When ScAlN2 [P4/mmm] (under 6 GPa) is calculated with DFT-LDA, the volume is 9.4 Å^3/atom.

When OsGa3 [P42/mnm] (at 3 GPa) is calculated with r²SCAN, the volume is 17.5 Å^3/atom.

We ran DFT-LDA on VNi6In [P4/mmm] and found that its volume is 11.3 Å^3/atom.

We ran GGA-PBEsol on Zn4S3Se [Pmm2] and found that its volume is 20.0 Å^3/atom.

When AgCuAl [Fmmm] is calculated with GGA-PBEsol, the volume is 15.1 Å^3/atom.

When NbCdGa2 [P4/mmm] is calculated with optB88-vdW, the volume is 17.7 Å^3/atom.

We ran MS2 on Mg2V2O7 [C2/m] and found that its volume is 12.1 Å^3/atom. Experiment gives Mg2V2O7 (P-1) a volume of 12.13 Å³/atom (diffraction).

When MnCo3B2 [Fmm2] is calculated with SevenNet-0 (machine-learned potential), the volume is 8.8 Å^3/atom.

When Cs2HfF6 (cesium hexafluorohafnate) [P-3m1] is calculated with revPBE0+SOC, the volume is 22.1 Å^3/atom. As measured, Cs2HfF6 (P-3m1) has a volume of 19.65 Å³/atom (diffraction).

When Co2NiAl3 [P4/mmm] is calculated with mBEEF, the volume is 11.3 Å^3/atom.

We ran rVV10 on α-titanium tribromide and found that its volume is 27.3 Å^3/atom. In the lab, it shows a volume of 28.21 Å³/atom (diffraction).

We ran GGA-PBEsol on ZrNi4Zn [F-43m] and found that its volume is 12.4 Å^3/atom.

We ran rev-vdW-DF2 on h-boron nitride [P63/mmc] and found that its volume is 8.9 Å^3/atom. In experiments on it, the volume is 9.04 Å³/atom (diffraction).

We ran GGA-PBEsol on SrCoF6 [R-3m] (remark: doubtful) and found that its volume is 12.0 Å^3/atom.

We ran GFN1-xTB (tight binding) on Pb3HgSeTe3 [Amm2] (remark: doubtful: it relaxed to a cell whose proportions differ from the given one's by over 8%) and found that its volume is 28.5 Å^3/atom.

When Ag2CuAsTe4 [I-4] (+1% biaxial strain in the (110) plane) is calculated with GGA-PBEsol, the volume is 29.0 Å^3/atom.